DFT results

According to optB86b-vdW, a neutral Ti vacancy defect (v_Ti) (site 4 of 4) in Ti7CN6 (C2/m) (42-site supercell, all Δμ = 0 relative to the elemental phases) (remark: doubtful: it includes the strain energy of another functional's geometry) has a defect formation enthalpy ΔH_f of 3.5 eV.

According to vdW-DF-C09, P on the Te site (P_Te) in TlMgKSiTe4 (I222) (1-in-16 replacement) has a calculated largest energy gap near the Fermi level of 1.397 eV and a calculated electronic gap between occupied and empty levels of 0.114 eV.

According to DSH, Si on the S site (Si_S) in CdI2-type HfS2 (1-in-18 replacement) (remark: doubtful: the run may have ended in a false, metastable or unconverged electronic or spin state) has a calculated largest energy gap near the Fermi level of 0.246 eV, a calculated electronic gap between occupied and empty levels of 0.246 eV, a total magnetic moment per cell of 4 μ_B and a maximum local spin moment of 0.656 μ_B. Measurements on undoped HfS2 (1T layered, P-3m1) find a band gap of 2.0 eV.

At the r2SCAN level, the (11-20) surface of Hf2ZrN2 (R3m) (11.2 Å film) shows a calculated energy gap of 0.0 eV.

At the SevenNet-0 (machine-learned potential) level, VCoS3 (P21/m) shows a volume of 15 Å^3/atom.

According to optPBE-vdW, Ni2CoFe6Mn6 (Cm) (remark: doubtful) has a near-Fermi-level density of states (DOS, window half-width ≈ 0.4 eV) of 1.420 states/eV per atom, a spin polarisation near the Fermi level of -3.76 % and a maximum local spin moment of 1.044 μ_B.

At the PET-OMAD-S (machine-learned potential) level, Zr4Ru3Rh (Amm2) (remark: doubtful: the cell is unstable against strain in DFT) shows a bulk modulus B_0 of 174 GPa.

According to PBEsol, a (100) film of Al3PdSr (thickness t ≈ 13 Å) has a workfunction of 3.8 eV.

At the LDA level, a neutral B interstitial (B_i) in MoTi3Si4 (Cmc21) (32-site supercell, all Δμ = 0 relative to the elemental phases) (remark: doubtful: it includes the strain energy of another functional's geometry) shows a defect formation enthalpy ΔH_f of 0.8 eV.

At the HSE06 level, Cd on the Ag site (Cd_Ag) in Ag2AuCa4 (R-3m) (1-in-8 replacement) shows a near-Fermi-level density of states (DOS, window half-width ≈ 0.4 eV) of 0.598 states/eV per atom.

At the PBEsol+DMFT level, a (100) film of FeCuSb (roughly 8 Å in thickness, outermost Cu sites occupied by Mn) shows a largest long-lived d-shell local moment in the paramagnetic state of 3.824 μ_B and a largest instantaneous d-shell moment m_inst of 3.916 μ_B.

At the OFR2 level, a (110) slab of Mg2GeSiN4 (Pmn21) (8.4-Å-thick slab) shows an E_vac − E_VBM of 4.5 eV.

According to HSE12, Al on the Ge site (Al_Ge) in FeAg2GeSe4 (Pm) (1-in-4 replacement) has a calculated largest energy gap near the Fermi level of 1.659 eV.

According to HSE06, a neutral In vacancy defect (v_In) (site 3 of 5) in Ga2In5P3As4 (Cm) (periodic cell with 42 atoms) has a calculated electronic gap between occupied and empty levels of 0.000 eV, a total magnetic moment per cell of 1 μ_B and a maximum local spin moment of 0.116 μ_B.

According to r2SCAN, the (100) surface of YCuBi2 (P4/nmm) (9.0 Å film) has a workfunction of 3.9 eV.

According to r2SCAN, a (10-10) slab of Pd2LaMgGe2 (P-3m1) (11.2-Å-thick slab) has a near-Fermi-level density of states (DOS, window half-width ≈ 0.2 eV) of 0.582 states/eV per atom.

According to r2SCAN, a (110) slab of Ni4Pd4Rh (I4/mmm) (11.2-Å-thick slab) has a surface energy γ of 1.7 J/m².

According to r²SCAN+rVV10, a sheet of ScCl (R-3m) (3 layers thick) has a near-Fermi-level density of states (DOS, window half-width ≈ 0.2 eV) of 1.620 states/eV per atom.

At the PBEsol level, a (101) slab of Rh4MnTi5 (P4/mmm) (5.8-Å-thick slab) shows a near-Fermi-level density of states (DOS, window half-width ≈ 0.2 eV) of 1.156 states/eV per atom.

According to rVV10, Ag on the Ru site (Ag_Ru) in RuTa5 (P4/mmm) (1-in-4 replacement) has a near-Fermi-level density of states (DOS, window half-width ≈ 0.4 eV) of 0.850 states/eV per atom.

At the HSE06+D3 level, Hf5SSe8Te (Cm) shows a calculated energy gap of 1.0 eV.

According to PBEsol, double perovskite CrCa2SbO6 has a bulk modulus B_0 of 171 GPa.

According to HSE06, the (10-10) surface of Y2Fe3Al (P63/mmc) (13.4 Å film) has a calculated energy gap of 0.0 eV.

At the r2SCAN level, a (110) slab of IrNbMg2 (F-43m) (9.0-Å-thick slab) shows a surface energy γ of 1.7 J/m².